Compound & Space group & Case & Functional & Remark & Result & lab value \\
\hline
LiNb$_{8}$O$_{10}$ (lithium niobium oxide) & I4$_{1}$/amd, #141 & - & DFT (r2SCAN) & - & cell volume per atom 12.4 A^3/atom & - \\
CdI2-type GeI2 & P-3m1 & carriers: electrons & PBEsol, with HSE06's band energies & - & mobility of electrons along the most favourable axis, calculated with full matrix elements 92 cm²/Vs; in-plane (basal) mobility of electrons in a uniaxial crystal 92 cm²/Vs; c-axis electron mobility (tetragonal, trigonal or hexagonal) 36 cm²/Vs; electron weighted mobility μ$_{w}$ (mobility × DOS mass^(3/2)) 19 cm²/Vs; electron transport relaxation time τ$_{e}$ 13 fs; abs(S) at n$_{e}$ = 10¹⁸ cm⁻³ (same model) 370 μV/K & - \\
intermetallic YAuAl & Pnma, #62 & - & DFT (r2SCAN) & - & incompressibility 101 GPa & - \\
kesterite CZSiS & I$\bar{4}$, #82 & - & HSE06+D3 & - & ΔH$_{f}$ -0.70 eV/atom & - \\
NaCu3S3 & P-31m & - & DFT (r2SCAN) & - & shear elastic modulus 19 GPa; E-modulus 50 GPa & - \\
K2As2P & Fmmm & - & r²SCAN+rVV10 & - & shear elastic modulus 10 GPa; E-modulus 26 GPa & - \\
tetragonal lanthanum orthovanadate & I4$_{1}$/amd, #141 & - & Boltzmann equation in r²SCAN & - & fractional contribution of intermode tunnelling to κ$_{ph}$ at T = 300 K from the phonon Boltzmann equation in r2SCAN 3.59 %; lattice thermal conductivity anisotropy κ$_{max}$/κ$_{min}$ at 300 K (r2SCAN) 1.41; r2SCAN phonon thermal conductivity κ$_{ph}$ in the direction of poorest heat conduction at 300 K 7.08 W/mK; mode-averaged phonon linewidth normalized by frequency at 300 K with the r2SCAN meta-GGA 1.9 %; directionally averaged lattice thermal conductivity κ$_{L}$ at 300 K from the r2SCAN phonon BTE 8.04 W/mK & - \\
Cu$_{3}$PSSe$_{3}$ & Cm, #8 & - & DFT (r2SCAN) & - & incompressibility 76 GPa & - \\
Li4Fe(As3O9)2·4H2O & P-1 & - & r²SCAN+U & - & incompressibility 21 GPa & - \\
MgZrBi & P4/nmm & - & DFT (r2SCAN) & - & cell volume per atom 24.4 A^3/atom & - \\
CuAl2-type dimanganese boride & - & - & DFT (r2SCAN) & - & incompressibility 219 GPa & - \\
Bi2MnScO6 & C2/c & temperature: 300, mass of: Bi, mass: 45.0 & Boltzmann equation in r²SCAN, with Bi's mass set to 45 & without scattering by spins & Tr(κ$_{ph}$)/3 at T = 300 K from the phonon Boltzmann equation at the r2SCAN level, with one atomic species assigned a different mass 3.07 W/mK; largest principal value of the r2SCAN BTE lattice thermal conductivity tensor at 300 K with the mass of one element artificially altered 3.46 W/mK; lowest directional κ$_{L}$ at 300 K (r2SCAN, phonon BTE, mass of one element altered) 2.53 W/mK; κ$_{L}$,max/κ$_{L}$,min at 300 K (r²SCAN, BTE, mass of one element modified) 1.37; direction-averaged κ$_{L}$ at 300 K without isotope scattering (r2SCAN phonon BTE, modified atomic mass for one element) 3.07 W/mK; a-axis lattice thermal conductivity κ$_{lat}$ at 300 K with mass substitution on one element (r2SCAN, phonon BTE) 3.27 W/mK & - \\
1T-rhodium ditelluride & - & - & the Boltzmann equation for a metal (r²SCAN, scaled by Ziman's formula, with PBEsol's spin-orbit correction) & - & electrical resistivity due to phonon scattering at 77 K in the Ziman approximation, using r2SCAN with any correction for spin-orbit interaction 7.35 μΩ cm & - \\
UHf4C5 & R-3m & (10-17) surface & DFT (r2SCAN) & - & specific surface energy 2.18 J m⁻² & - \\
Ti3Se2S4 & C2/m & - & r²SCAN+D4 & - & hyperbolic bandwidth 0.00 eV; CIE 1976 a,b chroma 21; lightness in CIE L*a*b* colour space 70; a* 3; b* value 21; total solar absorptance of a smooth, flat surface 59 % & - \\
YMgNi4 & F-43m & - & DFT-PBEsol & - & incompressibility 139 GPa & - \\
YHfCoAs$_{2}$ (yttrium hafnium cobalt arsenide) & P6$_{3}$mc, #186 & - & DFT (r2SCAN) & - & shear elastic modulus 74 GPa; E-modulus 184 GPa & - \\
HfTi3N2 & Amm2 & - & DFT (r2SCAN) & - & incompressibility 210 GPa & - \\
Na$_{3}$Cu$_{2}$FeO$_{6}$ (sodium copper iron oxide) & C2/m, #12 & - & hybrid DFT (HSE06) & without scattering by spins & phonon thermal conductivity along a at 300 K from the BTE with HSE06 force constants 9.56 W/mK; lattice thermal conductivity κ$_{b}$ at 300 K from HSE06 BTE calculations 15.33 W/mK; phonon thermal conductivity along c at 300 K from Boltzmann transport calculations with the HSE06 hybrid functional 8.92 W/mK; direction-averaged LTC in the isotopically pure limit at 300 K (phonon BTE at the HSE06 level) 11.98 W/mK; κ$_{L}$ along the highest-κ$_{L}$ direction (BTE, HSE06, 300 K) 15.33 W/mK & - \\
Ga$_{4}$GeSb$_{2}$Te & I$\bar{4}$2m, #121 & - & strained cells' stresses (r²SCAN+rVV10) & - & AMSET input longitudinal modulus 99 GPa & - \\
intermetallic Ag$_{2}$ZnGa & Imm2, #44 & - & Meep, on r²SCAN & - & WGP extinction ratio at 193 nm 6.8 dB; wire-grid polarizer transmittance at 193 nm 21 % & - \\
CdBeSe$_{2}$ (cadmium beryllium selenide) & I$\bar{4}$2d, #122 & temperature: 300 & DFT (r2SCAN) & - & c-axis lattice thermal conductivity at 300 K from the Boltzmann transport equation with r2SCAN 6.27 W/mK & - \\
intermetallic Sc$_{2}$Co$_{2}$Ni$_{15}$ & R$\bar{3}$m, #166 & - & DFT (r2SCAN) & - & ΔH$_{f}$ -0.13 eV/atom & - \\
Na2InAlTe4 & I-4 & - & HSEsol & - & ΔH$_{f}$ -0.74 eV/atom & - \\
LiV$_{2}$O$_{5}$ (lithium vanadium oxide) & Pmn2$_{1}$, #31 & - & r²SCAN+U & - & shear elastic modulus 31 GPa; E-modulus 79 GPa & - \\
S$_{4}$SiZn$_{2}$ & I$\bar{4}$2m, #121 & bands: hse06, direction: fastest, kelvin: 300, field: 100, length: 50, mass: 0.375 & ensemble Monte Carlo (on r²SCAN's valleys corrected by HSE06, with an input set by hand) & with an input chosen by hand & electron peak velocity v$_{peak}$ 1.13 10⁷ cm/s; field strength at which the electron drift velocity rises to 90% of its maximum 140 kV/cm; field E$_{p}$ at the maximum of the electron velocity-field characteristic 200 kV/cm; electron velocity roll-off from the peak field E$_{p}$ to 2E_p 24 %; electron v$_{d}$ (100 kV/cm) 0.81 10⁷ cm/s; average electron energy at 100 kV/cm 0.068 eV & - \\
intermetallic Hf$_{6}$NiGa$_{2}$ & P$\bar{6}$2m, #189 & temperature: 300 & PET-MAD, anharmonic (SCPH), static frequency at 300 K, on a structure that the potential relaxed and DFT didn't & - & static SCPH frequency of the lowest zone-center optical mode at 300 K using an MLIP 83 cm^-1 & - \\
O$_{6}$RbScSe$_{2}$ & R$\bar{3}$m, #166 & - & DFT (r2SCAN) & - & cell volume per atom 16.6 A^3/atom & O6RbScSe2 (P63mc): volume 16.57 Å³/atom (298 K, diffraction) \\
Cr4SnSe8 & F-43m & - & DFT (r2SCAN) & - & phonon mean free path at 50% cumulative lattice thermal conductivity at 300 K (BTE, r2SCAN) 100.5 nm; proportion of heat-carrying phonon scattering due to four-phonon interactions in an r2SCAN BTE calculation at 300 K 3.5 % & - \\
intermetallic Fe$_{5}$Ga$_{3}$ & I4/mmm, #139 & - & DFT (r2SCAN) & - & ΔH$_{f}$ -0.03 eV/atom & - \\
AlZr$_{4}$N$_{3}$ (aluminum zirconium nitride) & P6$_{3}$/mmc, #194 & - & DFT (r2SCAN) & - & ΔH$_{f}$ -1.58 eV/atom & - \\
KAuSe$_{2}$ (potassium gold selenide) & P4/mbm, #127 & - & r²SCAN+rVV10 & - & ΔH$_{f}$ -0.68 eV/atom & - \\